compound  symmetry  case  lab value  theory  result
Al8 Ir2 Zn3  Cmmm  193Ir nuclear gamma resonance (NGR) spectrum  -  r2SCAN  quadrupole splitting ΔEQ of Ir -1.75 mm/s; EFG Vzz (Ir) -10.4 ×10²¹ V/m²; (Vxx − Vyy)/Vzz at the Ir site 0.76
Cs2Pt3Se4  Fmmm  -  -  r2SCAN+rVV10  √⟨u_a²⟩ of Se at 298 K 0.133 Å; b-axis RMS displacement of Se at 298 K 0.120 Å; root mean square atomic displacement (Se, ∥ c, 298 K) 0.134 Å
Ga2 Ir1  Pnma  193Ir nuclear gamma resonance (NGR) spectrum  -  r2SCAN  quadrupole splitting ΔEQ of Ir -2.64 mm/s; EFG Vzz (Ir) -17.1 ×10²¹ V/m²; (Vxx − Vyy)/Vzz at the Ir site 0.09
Pd1 Pt8 Y3  R3m  -  -  r2SCAN  EFG Vzz (Pd) 0.25 ×10²¹ V/m²; magnitude of CQ(Pd) 4.06 MHz; highest ν_NQR(Pd) 1.22 MHz
Au1 Ba8 In2  C2/m  -  -  r2SCAN  resistivity × MFP, worst axis 121 ×10⁻¹⁶ Ω m²
Bi1 Ca1 O6 Sr2  C2/m  -  -  HSE06  theoretical E_gap 0.17 eV
Ir1 Li2 O3  C2/c  -  Ir1 Li2 O3 (C2/m): band gap 0.34 eV (optical conductivity onset)  HSE06  theoretical E_gap 1.70 eV
I4mm BaSrTi2O6(110) [perovskite (100)] on P4/nmm CaHCl(001)  -  -  -  r2SCAN+rVV10 with HSE06 band edges  valence band discontinuity ΔEv (positive if higher in BaSrTi2O6) 0.69 eV; conduction band discontinuity ΔEc (positive if higher in BaSrTi2O6) -0.92 eV